Simulation summary

Q: What does r2SCAN+rVV10 give for ordered ZnGe1.5Sn1.5O4 in P4mm, no. 99 (with the lattice vectors of Zn2Cd3Sn3O8)?
A: The calculated bandgap is 1.53 eV.

When unstrained Se0.5Te0.5 (alloy, P3121) is measured, the optical gap is 0.75 eV (approximate, nominal composition, optical absorption).
Q: What does GW (G0W0@PBE) give for TeSe in P3221 (+1.6% biaxial strain in the (0001) plane)?
A: The calculated bandgap is 0.55 eV.

Experimentally, KCl (Fm-3m) has an optical gap of 7.8 eV (lowest absorption peak).
Q: What does HSE06@PBE give for rock-salt potassium chloride?
A: The calculated bandgap is 6.48 eV.

Measurements on unstrained AlPO4 (phase not stated) find an optical gap of 8.1 eV.
Task: estimate the PBEsol result for alpha-aluminum phosphate (ε_biax = +0.8% in the (0001) plane).
Answer: calculated bandgap 5.62 eV

Task: estimate the PBEsol result for EuSrTi2O6 in I-42m, no. 121 (ε_biax = +1% in the (100) plane).
Answer: calculated bandgap 0.00 eV

Measurements on unstrained In0.75Ga0.25As (alloy, F-43m) find a band gap of 0.57 eV (13 K, photoluminescence).
Task: estimate the HSE06 result for luzonite-type In0.75Ga0.25As in P-43m, no. 215 (ε_biax = +3% in the (001) plane) (remark: doubtful: the step to a band edge, which was taken from another method's bands, may not hold here).
Answer: calculated bandgap 0.00 eV

Task: estimate the GW (G0W0@PBE) result for SnHfO4 in Cmmm.
Answer: calculated bandgap 3.96 eV

Q: What does PBEsol give for BaCaTi2O6 in Imm2 (+2% biaxial strain in the (100) plane, other dimensions held)?
A: The calculated bandgap is 2.35 eV.

Task: estimate the r2SCAN result for CuGaSi in F-43m, no. 216 (with the lattice vectors of AgGaSi).
Answer: calculated bandgap 0.00 eV

When unstrained BN (hexagonal, P63/mmc) is measured, the band gap is 6.4 eV (approximate).
Q: What does HSE06@PBE give for h-boron nitride in P63/mmc, no. 194 (ε_biax = +2% in the (0001) plane)?
A: The calculated bandgap is 4.64 eV.

In the lab, Mo2Se3Te (alloy, P63/mmc) shows an optical gap of 1.42 eV (1 layer, photoluminescence peak).
Task: estimate the PBE0 result for Mo2Se3Te in P3m1 (-3% biaxial strain in the (0001) plane, other dimensions held).
Answer: calculated bandgap 1.75 eV

Q: What does r2SCAN give for KNbO3 in Pm-3m (-2% biaxial strain in the (001) plane)?
A: The calculated bandgap is 1.99 eV.

Q: What does WC give for ordered K0.5Cs0.5Cl0.5I0.5 in P4/mmm, no. 123 (pressure: 1 GPa)?
A: The calculated bandgap is 4.27 eV.

Q: What does HSE06@PBE give for GeSi2O6 in C2, no. 5 (uniaxial strain ε = -1% along [001])?
A: The calculated bandgap is 6.68 eV.

Task: estimate the HSE06 result for ScGe2SbTe5 in P3m1, no. 156 (ε_biax = -2.4% in the (0001) plane).
Answer: calculated bandgap 0.61 eV

Task: estimate the PBEsol result for Fe3Mn in P4/mmm, no. 123.
Answer: calculated bandgap 0.00 eV

In experiments on TeO3 (R-3c), the band gap is 3.25 eV (VF3-type rhombohedral (phase I, beta-TeO3), powder).
Q: What does LDA (VWN) give for TeO3 in R-3c?
A: The calculated bandgap is 1.10 eV.

Task: estimate the HSEsol result for magnesium iodide (MgI2) in R-3m, no. 166.
Answer: calculated bandgap 4.12 eV

Q: What does HSE06@PBE give for ordered Zr0.5Hf0.5O2 in I-4m2, no. 119?
A: The calculated bandgap is 6.04 eV.

Task: estimate the HSE03 result for ordered PbZr0.5Ti0.5O3 in Fm-3m, no. 225.
Answer: calculated bandgap 3.62 eV

Q: What does PBEsol give for VMoTe2 in P-3m1, no. 164 (remark: doubtful)?
A: The calculated bandgap is 0.00 eV.

Task: estimate the PBEsol result for Co2IrAl in Immm, no. 71.
Answer: calculated bandgap 0.00 eV

In the lab, HfO2 (phase not stated) shows a band gap of 5.6 eV (approximate, gate dielectric).
Q: What does HSE06 give for rutile hafnium oxide?
A: The calculated bandgap is 5.66 eV.

Task: estimate the PBEsol result for TaW2 in Fmmm, no. 69 (uniaxial strain ε = +1.2% along [001]).
Answer: calculated bandgap 0.00 eV